crystal  space group  case  theory  remark  result  lab value
rutile GeO₂  -  temperature: 300, grain: 5  r²SCAN  -  maximum directional lattice thermal conductivity at 300 K from the Boltzmann transport equation with r2SCAN 62.23 W/m-K; Tr(κL)/3 of the isotopically pure material at 300 K (BTE, r2SCAN functional) 49.36 W/m-K; 4-phonon to total scattering rate ratio for heat-carrying modes (phonon BTE, r2SCAN, 300 K) 2.4 %; Λ at κ_cum/κL = 0.5 (r2SCAN phonon BTE, 300 K) 61.9 nm; a-axis lattice thermal conductivity at 300 K (r2SCAN, phonon BTE) 39.05 W/m-K; component of the lattice thermal conductivity tensor along b at 300 K (DFT-r2SCAN, BTE) 39.05 W/m-K  GeO2 (P42/mnm): thermal conductivity 52.9 W/(m K) (film, 1100 nm, along c, 300 K, time-domain thermoreflectance)
BiScS₃  R3m  temperature: 300  r2SCAN+rVV10  -  maximum directional lattice thermal conductivity at 300 K from the Boltzmann transport equation with r2SCAN 5.37 W/m-K; Tr(κL)/3 of the isotopically pure material at 300 K (BTE, r2SCAN functional) 4.15 W/m-K; 4-phonon to total scattering rate ratio for heat-carrying modes (phonon BTE, r2SCAN, 300 K) 6.1 %; Λ at κ_cum/κL = 0.5 (r2SCAN phonon BTE, 300 K) 33.6 nm; a-axis lattice thermal conductivity at 300 K (r2SCAN, phonon BTE) 5.37 W/m-K; component of the lattice thermal conductivity tensor along b at 300 K (DFT-r2SCAN, BTE) 5.37 W/m-K  -
YF₃  P3̄c1  -  r²SCAN  -  maximum directional lattice thermal conductivity at 300 K from the Boltzmann transport equation with r2SCAN 2.03 W/m-K  -
PtHfO4  Pnma  temperature: 300  r²SCAN  -  maximum directional lattice thermal conductivity at 300 K from the Boltzmann transport equation with r2SCAN 47.17 W/m-K; Tr(κL)/3 of the isotopically pure material at 300 K (BTE, r2SCAN functional) 20.64 W/m-K; 4-phonon to total scattering rate ratio for heat-carrying modes (phonon BTE, r2SCAN, 300 K) 5.0 %; Λ at κ_cum/κL = 0.5 (r2SCAN phonon BTE, 300 K) 64.4 nm; a-axis lattice thermal conductivity at 300 K (r2SCAN, phonon BTE) 11.35 W/m-K; component of the lattice thermal conductivity tensor along b at 300 K (DFT-r2SCAN, BTE) 47.17 W/m-K  -
ordered Ge₀.₉Si₀.₁  I4̄  temperature: 300  r²SCAN  -  maximum directional lattice thermal conductivity at 300 K from the Boltzmann transport equation with r2SCAN 41.88 W/m-K; Tr(κL)/3 of the isotopically pure material at 300 K (BTE, r2SCAN functional) 46.05 W/m-K; 4-phonon to total scattering rate ratio for heat-carrying modes (phonon BTE, r2SCAN, 300 K) 6.4 %; Λ at κ_cum/κL = 0.5 (r2SCAN phonon BTE, 300 K) 448.1 nm; a-axis lattice thermal conductivity at 300 K (r2SCAN, phonon BTE) 41.88 W/m-K; component of the lattice thermal conductivity tensor along b at 300 K (DFT-r2SCAN, BTE) 41.88 W/m-K  -
VS  P6₃/mmc  temperature: 300  r2SCAN+rVV10  without scattering by spins  maximum directional lattice thermal conductivity at 300 K from the Boltzmann transport equation with r2SCAN 29.95 W/m-K; Tr(κL)/3 of the isotopically pure material at 300 K (BTE, r2SCAN functional) 25.51 W/m-K; a-axis lattice thermal conductivity at 300 K (r2SCAN, phonon BTE) 23.13 W/m-K; component of the lattice thermal conductivity tensor along b at 300 K (DFT-r2SCAN, BTE) 23.13 W/m-K; κph ∥ c (300 K, BTE, r2SCAN) 29.95 W/m-K  -
Zr₃GeO₈  I4̄2m  -  r²SCAN  -  maximum directional lattice thermal conductivity at 300 K from the Boltzmann transport equation with r2SCAN 4.87 W/m-K; lattice heat conductivity over linear thermal expansivity (λ_lat/α) at 300 K with the r2SCAN functional 0.72 MW/m  -
AlC₂P  I4̄2d  temperature: 300, grain: 20  r²SCAN  -  maximum directional lattice thermal conductivity at 300 K from the Boltzmann transport equation with r2SCAN 240.77 W/m-K; Tr(κL)/3 of the isotopically pure material at 300 K (BTE, r2SCAN functional) 236.29 W/m-K; 4-phonon to total scattering rate ratio for heat-carrying modes (phonon BTE, r2SCAN, 300 K) 1.4 %; Λ at κ_cum/κL = 0.5 (r2SCAN phonon BTE, 300 K) 352.5 nm; a-axis lattice thermal conductivity at 300 K (r2SCAN, phonon BTE) 240.77 W/m-K; component of the lattice thermal conductivity tensor along b at 300 K (DFT-r2SCAN, BTE) 240.77 W/m-K  -